Simulation summary

| Compound | Symmetry | System | Method | Mean atomic volume [Å³ per atom] | measured |
|---|---|---|---|---|---|
| PtPbSeTe | Amm2 | - | rVV10 | 26 | - |
| InAg2Au3 | P-6m2, no. 187 | - | PET-OMat-S (machine-learned potential) | 19 | - |
| NbPt3 | Pm-3m | +1% biaxial strain in the (001) plane | r2SCAN | 16 | unstrained NbPt3 (P21/m): volume 15.35 Å³/atom (diffraction) |
| Ag3Rb2FrSb2 | R-3m, no. 166 | - | MS2 | 35 | - |
| Mo5WN3 | P3m1, no. 156 | - | MACE-MPA-0 (machine-learned potential) | 12 | - |
| AgCuZrMg | F-43m, no. 216 | - | PET-OMAD-S (machine-learned potential) | 17 | - |
| Sn2PtSSe5 | P3m1 | - | rVV10 | 25 | - |
| SnBi2CaO6 | R3, no. 146 | P = 6 GPa | PET-OMat-S+D3(BJ) (machine-learned potential) | 14 | - |
| CdMg3TeS3 | R3m, no. 160 | ε_[11-20] = +1%, uniaxial | r2SCAN | 26 | - |
| TlGaTe2 | P3m1 | - | r²SCAN+rVV10 | 33 | TlGaTe2 (I4/mcm): volume 30.48 Å³/atom (diffraction) |
| RhNaSe2 | R3m, no. 160 | - | PET-OMat-S (machine-learned potential) | 21 | - |
| TiIrFeGe | I-4m2 | - | PBEsol | 13 | - |